DFT results

Nb2VSnO8 [Imm2] | HSEsol | net magnetic moment: 0.24 μB per atom
3C-GaP, (1 1 0) slab, 11.6 Å slab | DFT-PBE | ionization potential: 5.36 eV [experiment: ionisation energy = 5.98 eV (single crystal, (110) face, 1x1 surface)]
Hf₂TiNb₃N₆ [#156], selenium substitutional on nitrogen (site 1 of 6), 1/24 substitution | DFT-r2SCAN | density of states within about 0.4 eV of the Fermi level: 0.309 states/eV per atom
HfZrS4 [P2/m], Sb substituting for Hf, 1 in 4 | DFT (LDA) (remark: doubtful: it includes the strain energy of another functional's geometry) | substitution energy: 4.99 eV
rock-salt CaO, (0 0 1) slab, 14.2 Å slab | DFT (LDA) | electron affinity: 1.27 eV [experiment: CaO (Fm-3m): electron affinity = 1 eV]
Sc₃In₄GaBAl₃N₁₂ [#143], neutral vacant nitrogen site (site 1 of 8), 24-atom supercell, referenced to the pure elements | DFT (LDA) | formation energy: 4.37 eV
1T-HfSe₂, isolated sheet, 4-layer-thick film | LDA (VWN) | computed smallest direct gap: 1.294 eV [experiment: bulk HfSe2 (1T, P-3m1): smallest direct gap = 2.02 eV (reflectivity)]
rock-salt SrO [#225], phosphorus substitutional on oxygen, 1/16 substitution | DFT (LDA) | lattice constant a: 5.131 Å | mean distance from the doped site to its 6 nearest neighbours: 2.749 Å | change in volume per atom: 4.325 %
LaRhGe₃ [#107], (1 0 0) slab, 4.4 Å slab | DFT-PBEsol | density of states within about 0.2 eV of the Fermi level: 0.701 states/eV per atom
Cd₆S₄TeSe [#8] | DFT-r2SCAN | mean distance from Te to its 6 nearest neighbours: 2.940 Å | mean distance from Se to its 6 nearest neighbours: 2.858 Å
Nb₂CAl [#166] | DFT-r2SCAN | density of states within about 0.4 eV of the Fermi level: 0.537 states/eV per atom
Cu₂CdGeTe₄ [#5], phosphorus substitutional on tellurium (site 1 of 2), +0.75% biaxial strain in the (110) plane, 1/20 doping | PET-MAD-S 1.6 (machine-learned potential) | substitution energy: 0.74 eV